{"compound": "Co9Mo", "space_group": "P-6m2", "system": "+1.6% biaxial strain in the (0001) plane", "method": "r2SCAN meta-GGA", "net spin moment [μ_B/atom]": 1.55}
{"compound": "FePt3", "space_group": "R-3m", "method": "WC", "net spin moment [μ_B/atom]": 0.87, "expt.": "Fe0.25Pt0.75 (alloy, Fm-3m): saturation moment per atom = 0.94 μB (4.2 K, magnetization)"}
{"compound": "BiCrO3", "space_group": "R32", "system": "-3% uniaxial strain along [0001]", "method": "PBE0", "net spin moment [μ_B/atom]": 0.60, "expt.": "unstrained BiCrO3 (C2/c): saturation moment per atom = 0.01 μB (in a saturating field, approximate weak net moment of antiferromagnet, below 120 K)"}
{"compound": "FeMn5Ge2", "space_group": "Amm2", "method": "DFT-LDA", "net spin moment [μ_B/atom]": 1.04}
{"compound": "NaCoCl3", "space_group": "Cmcm", "system": "+1.6% biaxial strain in the (001) plane, other dimensions held", "method": "GGA-PBE", "net spin moment [μ_B/atom]": 0.60}
{"compound": "rutile VO2", "space_group": "P4_2/mnm", "system": "+2% uniaxial strain along [100]", "method": "GGA-PBE", "net spin moment [μ_B/atom]": 0.33}
{"compound": "CuFeSeTe", "space_group": "Pmm2", "method": "r2SCAN+rVV10", "net spin moment [μ_B/atom]": 0.94}
{"compound": "TaCr3Ag2O8", "space_group": "P6_3mc", "method": "PBE+U", "net spin moment [μ_B/atom]": 0.64}
{"compound": "ReFePtNi", "space_group": "Pmmm", "method": "LDA (VWN)", "remark": "not the ground state", "net spin moment [μ_B/atom]": 0.46}
{"compound": "NiCo2Ir", "space_group": "P3m1", "method": "GGA-PBE", "net spin moment [μ_B/atom]": 1.07}
{"compound": "Cu11Ag3Co2", "space_group": "P3m1", "method": "PW91", "net spin moment [μ_B/atom]": 0.19}
{"compound": "Co2MnWP2", "space_group": "Pmn2_1", "method": "GGA-PBEsol", "net spin moment [μ_B/atom]": 0.52}
{"compound": "NiPd3Co4", "space_group": "Amm2", "system": "-2% biaxial strain in the (001) plane", "method": "GGA-PBEsol", "net spin moment [μ_B/atom]": 1.08}
{"compound": "Mn2Ti2SrO9", "space_group": "Pmmn", "method": "r2SCAN meta-GGA", "net spin moment [μ_B/atom]": 0.43}
{"compound": "SbFeO3", "space_group": "R3m", "system": "+0.75% uniaxial strain along [0001]", "method": "r2SCAN+rVV10", "net spin moment [μ_B/atom]": 0.00}
{"compound": "Ag5Co6Ru3", "space_group": "P3m1", "system": "on the lattice of Ru3Co6Cu5", "method": "GGA-PBEsol", "remark": "doubtful", "net spin moment [μ_B/atom]": 0.36}
{"compound": "VNiBa2O6", "space_group": "P4/mmm", "method": "GGA-PBE", "net spin moment [μ_B/atom]": 0.15}
{"compound": "Co2Zr3Si7", "space_group": "Cmmm", "method": "GGA-PBE", "net spin moment [μ_B/atom]": 0.00}
{"compound": "AgNi2Rh", "space_group": "P3m1", "method": "GGA-PBEsol", "net spin moment [μ_B/atom]": 0.47}
{"compound": "Fe3Zr2Ge", "space_group": "P6_3/mmc", "system": "-1.2% biaxial strain in the (0001) plane", "method": "r2SCAN meta-GGA", "net spin moment [μ_B/atom]": 0.74}
{"compound": "cubic Co3O4", "system": "at 4.5 GPa", "method": "HSE06 hybrid DFT", "net spin moment [μ_B/atom]": 0.00}
{"compound": "NiKNaF4", "space_group": "I4mm", "system": "+2.4% biaxial strain in the (001) plane, other dimensions held", "method": "PBE+U", "net spin moment [μ_B/atom]": 0.29}
{"compound": "Cr2OTeI2", "space_group": "Pmm2", "method": "r2SCAN+rVV10", "net spin moment [μ_B/atom]": 1.03}
{"compound": "VNb2HfO8", "space_group": "Cmmm", "system": "+0.8% uniaxial strain along [001]", "method": "GGA-PBEsol", "net spin moment [μ_B/atom]": 0.23}